We ran optB88-vdW on B2 ScRu (Pm3̄m, #221) and found that its lattice constant a is 3.198 Å. Measurements on it find a = 3.203 Å (CsCl type).

When kesterite Cu₂ZnGeS₄ is calculated with r2SCAN+D3, the lattice constant a is 5.278 Å and the c is 10.467 Å. As measured, it has a = 5.343, c = 10.511 Å (295 K, neutron powder Rietveld refinement).

When K₄Nb₂S₁₁ (Pca2₁, #29) (geometry: r2SCAN-rVV10) is calculated with r2SCAN+rVV10 with independent particles and HSE06's gap, where absorption reaches 1 per μm, the theoretical optical bandgap (Eg^opt) is 2.39 eV.

When CsYTe3O8 (R-3) is calculated with HSE06+D3, the lattice constant a is 7.228 Å and the c is 28.629 Å. In experiments on it, a = 7.377, c = 28.933 Å (298 K, diffraction).

When B2 TmZn is calculated with revTPSS, the lattice constant a is 3.463 Å. In experiments on TmZn (Pm-3m), a = 3.51 Å.

When Ba₂GdInTe₅ (Cmc2₁, #36) is calculated with revPBE, the spin moment of gadolinium is 6.91 μB.

We ran r2SCAN0 on rutile TiO₂ (P4₂/mnm, #136) and found that its elastic stiffness coefficient c33 is 569 GPa, its elastic stiffness coefficient c44 is 141 GPa and its elastic stiffness coefficient c66 is 258 GPa. Experimentally, it has a C33 of 483.95 GPa (rutile, single crystal, 298 K), a C44 of 124 GPa and a C66 of 192 GPa (rutile, 298 K).

When Tl₂Te₃ (Cc, #9) is calculated with OFR2, the enthalpy of formation is -0.17 eV per atom. Experimentally, Tl2Te3 (C2/c) has a formation enthalpy of -90.2 kJ/mol (at 298 K, by electromotive force measurements).

We ran HSEsol on Na2In2GeS6 (Cc) and found that its volume is 25.1 Å^3/atom. Measurements on it find a volume of 25.07 Å³/atom (293 K, diffraction).

We ran PBE+D3 on CuCd(SeO₃)₂ (P2₁/c, #14) (remark: in its own antiferromagnetic order) and found that its total magnetic moment per atom is 0.00 Bohr magnetons per atom.

When EuRu4Sb12 (Im-3) is calculated with revPBE, the spin moment of europium is 6.82 μB.

We ran B3LYP on roquesite (CuInS₂) and found that its theoretical Eg^dir is 1.41 eV. Experimentally, CuInS2 (I-42d) has a band gap of 1.5 eV (chalcopyrite, 298 K).

We ran r2SCAN on sinoite (Si₂ON₂) and found that its isotropic shear modulus is 102 GPa, its isotropic Young's modulus is 244 GPa, its polycrystalline Poisson's ratio ν is 0.200, its elastic stiffness coefficient c11 is 324 GPa, its elastic stiffness coefficient c12 is 79.4 GPa and its elastic stiffness coefficient c13 is 52.0 GPa. As measured, Si2ON2 (Cmc21) has a shear modulus of 100 GPa (ceramic, extrapolated to zero porosity, MgO additive, ultrasonic phase comparison), a Young's modulus of 222 GPa (ceramic, hot pressed with 5 wt% MgO, 99% dense) and a Poisson's ratio of 0.2 (ceramic, hot-pressed).

We ran RPBE on V₂GeC (P6₃/mmc, #194) and found that its bulk modulus is 172 GPa. As measured, it has a bulk modulus of 165 GPa (MAX phase).

When antifluorite Li₂Te is calculated with r2SCAN0, the theoretical Eg^dir is 5.05 eV.

We ran r2SCAN+D3 on TbMnO3 (Pnma) and found that its volume is 11.2 Å^3/atom. When TbMnO3 (Pnma) is measured, the volume is 11.49 Å³/atom (diffraction).

We ran PBEsol on CePt (Cmcm) and found that its total magnetic moment per atom is 0.20 Bohr magnetons per atom.

We ran revTPSS on pyrochlore Y₂Ti₂O₇ (Fd3̄m, #227) and found that its elastic stiffness coefficient c33 is 342 GPa, its elastic stiffness coefficient c44 is 101 GPa and its elastic stiffness coefficient c66 is 101 GPa. Experimentally, Y2Ti2O7 (Fd-3m) has a C44 of 97.2 GPa (at room temperature, by resonant ultrasound spectroscopy, on a single crystal).

When bixbyite Y₂O₃ is calculated with BEEF-vdW, the isotropic shear modulus is 60.7 GPa, the isotropic Young's modulus is 158 GPa, the polycrystalline Poisson's ratio ν is 0.303, the elastic stiffness coefficient c11 is 203 GPa, the elastic stiffness coefficient c12 is 99.2 GPa and the elastic stiffness coefficient c13 is 99.2 GPa. When it is measured, the shear modulus is 67 GPa, the Young's modulus is 175 GPa (bixbyite), the Poisson's ratio is 0.3 (polycrystal, 99.99% dense, ultrasonic pulse-echo), the C11 is 223.6 GPa (single crystal, 295 K, Brillouin spectroscopy) and the C12 is 112 GPa (cubic).

We ran HSE06+D3 on alpha-P₄S₃ (Pnma, #62) and found that its volume is 22.7 Å^3/atom. In the lab, it shows a volume of 24.29 Å³/atom (diffraction).

When RbPSe₆ (Pca2₁, #29) is calculated with r2SCAN+D3, the lattice constant a is 11.809 Å, the b lattice parameter is 6.858 Å and the c is 11.430 Å. Experimentally, it has a = 11.776, b = 6.858, c = 11.46 Å (293 K, diffraction, on the paper's own axes).

We ran vdW-DF2 on CeRhIn₅ (P4/mmm, #123) and found that its isotropic shear modulus is 24.9 GPa, its isotropic Young's modulus is 63.3 GPa, its polycrystalline Poisson's ratio ν is 0.269, its elastic stiffness coefficient c11 is 82.6 GPa, its elastic stiffness coefficient c12 is 23.6 GPa and its elastic stiffness coefficient c13 is 30.9 GPa. Experiment gives it a C11 of 146.7 GPa (tetragonal HoCoGa5 type, single crystal, 300 K, resonant ultrasound spectroscopy), a C12 of 45.8 GPa (tetragonal HoCoGa5 type, single crystal, 300 K, resonant ultrasound spectroscopy) and a C13 of 54 GPa (tetragonal HoCoGa5 type, single crystal, 300 K, resonant ultrasound spectroscopy).

We ran MS2 on K2B4O7 (P-1) and found that its lattice constant a is 6.482 Å, its b lattice parameter is 9.641 Å, its c is 10.399 Å, its unit-cell parameter α is 89.40 deg, its unit-cell angle β is 77.32 deg and its γ is 78.76 deg.

We ran vdW-DF2 on TbN (Fm3̄m, #225) and found that its bulk modulus is 147 GPa. As measured, it has a bulk modulus of 176 GPa (high-pressure X-ray powder diffraction to 43 GPa).